- Pt4S3Se5, Sb_Pt (site 3 of 4) in a sheet, substituted fraction x = 1/12: rev-vdW-DF2 calculated widest DOS gap near the Fermi level E_F 1.233 eV, calculated electronic gap between occupied and empty levels 0.000 eV
- Sn4Rh3 in #166, Co_Rh (next to 2 Rh and 6 Sn), substituted fraction x = 1/12: PBEsol N(E) within ~0.4 eV of E_F 0.518 states/eV per atom
- (11-20)-oriented Hg2NaRbBr6 surface in #148, 7.1 Å thick film: r2SCAN (remark: doubtful: the cells may differ in a second way, such as a distortion that only some of them made, so their differences needn't come from the stated change) ionization energy 7.0 eV
- Zn4S2SeTe in #115, neutral v_Se, 32-atom host supercell: HSE06 mean outward displacement of first-shell atoms from the defect site -0.127 Å, maximum displacement of a host atom from its unrelaxed position 0.726 Å
- CaZnGe2N4 in I-4: MACE-MPA-0 (machine-learned potential) modulus of rigidity (Hill average) 58.25 GPa, VRH Young's modulus 152.6 GPa, second-order elastic constant C11 247.4 GPa, second-order elastic constant C12 88.00 GPa, second-order elastic constant C13 120.5 GPa, second-order elastic constant C33 126.5 GPa
- (100)-oriented IrFe5 surface in #65, 6.1 Å thick film: SevenNet-0 (machine-learned potential) γ_surf 1.8 J/m²
- Pb5S4Te in #71: HSE06 calculated widest DOS gap near the Fermi level E_F 0.625 eV, calculated electronic gap between occupied and empty levels 0.625 eV
- Mg4Au3Bi in R-3m: PBEsol N(E) within ~0.4 eV of E_F 0.292 states/eV per atom, modulus of rigidity (Hill average) 17.77 GPa, VRH Young's modulus 48.82 GPa, second-order elastic constant C11 121.9 GPa, second-order elastic constant C12 58.61 GPa, second-order elastic constant C13 45.36 GPa
- AlInPt2Mg4 in #187, Sn_In, substituted fraction x = 1/4: PBEsol substitution energy -0.3 eV
- AlGaIn6P8 in #160: r2SCAN lattice parameter along the a axis 4.097 Å, length of lattice vector c 80.50 Å
- GaZn3Hf2 in #25, Au_Zn (next to 2 Ga and 1 Zn), substituted fraction x = 1/18: r²SCAN+SOC N(E) within ~0.4 eV of E_F 0.427 states/eV per atom
- BaIrGa2 in P63/mmc, (10-10) surface, 7.4 Å film: r²SCAN+D3(BJ)-ATM+SOC γ_surf 1.1 J/m²
- Al7Co3MoTa in #1: HSE06 N(E) within ~0.4 eV of E_F 0.408 states/eV per atom
- CoCuAl in P21/m: PBEsol min. optical phonon freq. at Γ (imag. as negative) 76.99 cm⁻¹
- MnCo3 in P-6m2: r2SCAN net magnetization 2.2 Bohr magnetons per atom; vs experiment: Co0.75Mn0.25 (alloy, Fm-3m): saturation moment per atom 0.5 μB (magnetisation)
- (100)-oriented InTi3 surface in #139, 4.0 Å thick film: vdW-DF3-opt2 (remark: doubtful: it includes the strain energy of another functional's geometry) γ_surf 1.8 J/m²